[PBE] titanium tungsten osmium silicide (Ti5W2Os5Si6) [P1, No. 1]: theoretical E_g = 0.00 eV
[r²SCAN] LaEuIn4 intermetallic [P6_3/mmc, No. 194]: theoretical E_g = 0.00 eV
[HSE06] sodium rhodium selenide (NaRhSe2) [P-3m1, No. 164]: theoretical E_g = 1.56 eV
[r2SCAN+rVV10] ordered YI0.5Cl2.5 [Amm2, No. 38]: theoretical E_g = 2.89 eV
[HSE06] M-type LuTaO4 [C2/c]: theoretical E_g = 5.75 eV
[r2SCANh] Ba3Hf2GeO9 [P63/mmc]: theoretical E_g = 5.13 eV
[HSE06] yttrium copper telluride (YCuTe2) [P6_3mc, No. 186]: theoretical E_g = 1.17 eV [lab value: YCuTe2 (low-temperature trigonal, P-3m1): band gap 0.6 eV (ceramic)]
[HSE06] cesium lithium aluminum phosphide (Cs2LiAlP2) [P-4m2, No. 115]: theoretical E_g = 1.53 eV
[an optimally tuned hybrid with spin-orbit coupling] MgSeO3 (magnesium selenite) [Pnma, No. 62]: theoretical E_g = 6.62 eV
[DD-RSH-CAM with spin-orbit coupling] ordered In0.25Ga0.75N [Pmn2_1, No. 31]: theoretical E_g = 2.68 eV [lab value: In0.25Ga0.75N (alloy, P63mc): band gap 2.55 eV (film, 105 nm, 295 K, optical transmission)]
[r2SCAN+U] beryllium vanadium oxide (BeV2O6) [P-1, No. 2]: theoretical E_g = 3.09 eV
[PBE] PrP2 (praseodymium diphosphide) [P2_1/c, No. 14] (remark: 4f levels left out): theoretical E_g = 0.00 eV